Calculated properties

With rSCAN, we obtain for PdCuGa2 [Fm-3m] an atomic volume of 13.9 A^3/atom. With HISS, we obtain for InZr3 [I4/mmm] an atomic volume of 22.6 A^3/atom. As measured, InZr3 (Pm-3m) has a volume of 22.18 Å³/atom (diffraction). Calculations on LiBa4B3N6 [Im-3m] with PBEsol yield an atomic volume of 16.8 A^3/atom. Calculations on ordered TaGe0.25Sn0.75 [P-43m] with mBEEF yield an atomic volume of 28.4 A^3/atom. Calculations on thortveitite-type indium disilicate with optB86b-vdW yield an atomic volume of 12.2 A^3/atom. In experiments on it, the volume is 11.89 Å³/atom (300 K, diffraction). With PBEsol, we obtain for Ba2InO3F [P4/nmm] (-2% (001) biaxial strain) an atomic volume of 16.7 A^3/atom. With HISS+SOC, we obtain for NbAs2 [C2/m] (-3% biaxial strain in the (100) plane) an atomic volume of 16.8 A^3/atom. In experiments on unstrained NbAs2 (C2/m), the volume is 18.01 Å³/atom (295 K, diffraction). Calculations on InGa3P2Sb2 [Pm] with SevenNet-l3i5 (machine-learned potential) yield an atomic volume of 26.4 A^3/atom. Calculations on rutile tin dioxide [P42/mnm] (+2% (100) biaxial strain) with r2SCAN yield an atomic volume of 12.3 A^3/atom. In experiments on unstrained SnO2 (P42/mnm), the volume is 11.92 Å³/atom (diffraction). Calculations on MgTaIr2 [P4/mmm] with PET-OMAD-S (machine-learned potential) yield an atomic volume of 15.4 A^3/atom. With rVV10, we obtain for IrRh2P3I5Cl [Cm] an atomic volume of 25.7 A^3/atom. Calculations on CuInBi [P63mc] with HISS yield an atomic volume of 23.8 A^3/atom. Calculations on scandium antimonide [P63/mmc] (at 0.5 gigapascals) with r2SCAN+rVV10 yield an atomic volume of 25.7 A^3/atom. As measured, ScSb (Fm-3m) at ambient pressure has a volume of 25.14 Å³/atom (diffraction). Calculations on RbMg4Sb3 [P4/mmm] (at 8 gigapascals) with MS2 yield an atomic volume of 25.2 A^3/atom. Calculations on Ta2Ni2Sn [Cmmm] with PET-OMat-S (machine-learned potential) yield an atomic volume of 15.7 A^3/atom. With PET-OMAD-S (machine-learned potential), we obtain for WPd2 [I4/mmm] an atomic volume of 14.8 A^3/atom. Calculations on NbS2 [R-3m] (at 1 GPa) with HSE06+D3(BJ) yield an atomic volume of 18.1 A^3/atom. Calculations on Ti [P6/mmm] with SCAN yield an atomic volume of 17.0 A^3/atom. As measured, Ti (P63/mmc) has a volume of 17.64 Å³/atom (diffraction). Calculations on Zr4Se3S5 [Cm] with rVV10 yield an atomic volume of 24.6 A^3/atom. Calculations on YO2 [P-1] with optB88-vdW yield an atomic volume of 13.5 A^3/atom. As measured, YO2 (P21/c) has a volume of 17.16 Å³/atom (diffraction). Calculations on Zr2Sn [Cmmm] with r2SCAN yield an atomic volume of 22.3 A^3/atom. With r2SCAN+rVV10, we obtain for Pd2NiRu5 [I4/mmm] an atomic volume of 13.4 A^3/atom. With r2SCAN+SOC, we obtain for CaZn2Si2 [I4/mmm] an atomic volume of 17.9 A^3/atom. Calculations on MgZrCuAg [F-43m] with LDA yield an atomic volume of 16.6 A^3/atom. With MS-B86bl, we obtain for manganese hexafluorotitanate [Fm-3m] (-2% [111] uniaxial strain) an atomic volume of 16.2 A^3/atom. With mBEEF, we obtain for In2Al2P3As [R3m] an atomic volume of 23.6 A^3/atom. With PBEsol, we obtain for AgCuMgSnTe4 [I-4] (+2% uniaxial strain along [001]) an atomic volume of 31.1 A^3/atom. Calculations on NaCl-type calcium selenide with PET-OMAD-S (machine-learned potential) yield an atomic volume of 25.3 A^3/atom. With r2SCAN, we obtain for Sn2GeSi9 [P3m1] an atomic volume of 22.5 A^3/atom. Calculations on TaTiMo10 [P-1] with PET-MAD-S 1.6 (machine-learned potential) yield an atomic volume of 15.9 A^3/atom. With r2SCAN+SOC, we obtain for Sn5Si2C [P3m1] (at 2 GPa) an atomic volume of 25.4 A^3/atom. With PBEsol, we obtain for CsBeBrCl2 [Cc] (-1.2% [100] uniaxial strain) an atomic volume of 31.0 A^3/atom.